DFT results

Within r2SCAN, Ru3WGe4 in #146 is found to have a theoretical energy band gap of 0.00 eV. Within r2SCAN+D3(BJ), BiAs7S12 in #6 (+1.6% biaxial strain in the (010) plane) is found to have a lattice parameter along the a axis of 11.18 Å, a unit-cell edge length b of 3.569 Å, a unit cell dimension c of 11.53 Å, a density ρ of 4.037 g/cm^3, an average nearest-neighbor distance ⟨d_NN⟩ of 2.312 Å and a shortest bond length from As to its first coordination sphere of 2.248 Å. LiMgSc8Ag2Zn4 in #10 was studied in PBEsol, where its average volume per atom equals 19.1 A^3/atom. Within r2SCAN, Ag7Pd2 in #139 is found to have a ΔH_f of -0.04 eV atom⁻¹. Within BLYP, HfCrN in #129 is found to have an average volume per atom of 12.4 A^3/atom. HgMg3S3Te in #160 was studied in r2SCAN, where its theoretical min. direct gap equals 0.651 eV. W2RuPd2Si4 in P3m1 (on the lattice of W2RuNi2Si4) was studied in r2SCAN, where its elastic constant C33 equals 374.6 GPa, its elastic constant C44 equals 59.94 GPa, its ν_VRH equals 0.410, its longitudinal wave speed c_L in a polycrystal equals 6.073 km s⁻¹, its polycrystalline shear wave velocity equals 2.377 km s⁻¹ and its θ_D from the mean sound velocity equals 327.4 K. Within r2SCAN, CrRuIrGa in #160 (+2% uniaxial strain along [1-100], other dimensions held) (remark: doubtful: the average over energy may be far from the value at the Fermi level itself, and can even change the other way) is found to have a DOS near E_F (about ±0.4 eV) of 0.286 states/eV per atom. C22H24S2 in #2 (at 1.5 GPa) was studied in LDA, where its average electron effective mass equals 4.55 m_e. Within MS-PBEl, Sc2FeAl4Si2 in #139 is found to have an average volume per atom of 16.8 A^3/atom. Within BEEF-vdW, Cs2NaBiBr6 in #225 is found to have a Hill shear modulus of 8.18 GPa, an aggregate Young's modulus Y (VRH) of 20.78 GPa, an elastic constant C11 of 28.97 GPa, an elastic constant C12 of 8.05 GPa and an elastic constant C44 of 6.94 GPa. Within LDA, H4Hg2N2BrCl in #25 (remark: doubtful: it includes the strain energy of another functional's geometry) is found to have a ΔH_f of -0.52 eV atom⁻¹. AgLaO2 in #166 was studied in SevenNet-0 (machine-learned potential), where its Hill shear modulus equals 22.45 GPa, its aggregate Young's modulus Y (VRH) equals 61.97 GPa, its elastic constant C11 equals 129.0 GPa, its elastic constant C12 equals 62.13 GPa, its elastic constant C13 equals 58.58 GPa and its elastic constant C33 equals 163.0 GPa. PdAuAg2In6 in P2 was studied in r2SCAN, where its In-site bond distance averaged over the first neighbor shell equals 2.992 Å. Within LDA, TiPdCuIn in #216 is found to have a ΔH_f of -0.42 eV atom⁻¹. In3Y4BN8 in #156 (at 10 GPa) was studied in HLE17, where its theoretical energy band gap equals 0.67 eV. Within GW (G0W0@HSE06), Pb5ZnSe6 in #12 (+3% uniaxial strain along [001]) is found to have a theoretical energy band gap of 0.97 eV. Within OFR2, CsCl-type CdTe is found to have a theoretical energy band gap of 0.00 eV. Measurements on CdTe (phase not stated) find a band gap of 1.5 eV (unstressed). Li2Ba7Sn2P12O40 in #2 was studied in vdW-DF-cx, where its average electron effective mass equals 1.99 m_e. Ca2Co3As4 in #99 was studied in MACE-MPA-0 (machine-learned potential), where its ΔH_f equals -0.61 eV atom⁻¹. Within LDA, ZrPtSSe3 in Cm is found to have an average volume per atom of 21.0 A^3/atom. BaCuSeF in P4/nmm (on the lattice of SrCuSeF) was studied in LDA (remark: doubtful), where its harmonic mean of the directional hole effective masses equals 0.536 m_e. L12 USn3 was studied in HSE12s (remark: not the ground state), where its theoretical energy band gap equals 0.00 eV. In experiments on it, the band gap is 0 eV (a metal, no gap). Within HSE06+D3, Br3F in #36 (at 6 GPa) is found to have a theoretical energy band gap of 2.31 eV. Mg3Hg3Se5Te in #156 was studied in SG4, where its ΔH_f equals -0.62 eV atom⁻¹. Na3GaI4 in I4/mmm (-3% uniaxial strain along [110]) was studied in AM05, where its theoretical min. direct gap equals 2.010 eV. HfCuSiAs in #129 was studied in MACE-MPA-0 (machine-learned potential), where its average volume per atom equals 16.0 A^3/atom. Within HSE06, Na2Li2TiS2O2 in #12 is found to have a ΔH_f of -1.74 eV atom⁻¹. Ca4Pt4AlCd in #47 was studied in r2SCAN, where its ΔH_f equals -0.96 eV atom⁻¹. Within HSE06, Pd3AuIn5Sn3 in #8 is found to have a theoretical energy band gap of 0.00 eV. RbY2TlSe4 in P-6m2 was studied in MACE-MPA-0 (machine-learned potential), where its Hill shear modulus equals 20.37 GPa, its aggregate Young's modulus Y (VRH) equals 51.13 GPa, its elastic constant C11 equals 64.74 GPa, its elastic constant C12 equals 20.19 GPa, its elastic constant C13 equals 20.10 GPa and its elastic constant C33 equals 63.03 GPa. NbSe2 in #194 was studied in rev-vdW-DF2, where its average volume per atom equals 21.5 A^3/atom. In the lab, NbSe2 (P-6m2) shows a volume of 21.56 Å³/atom (diffraction).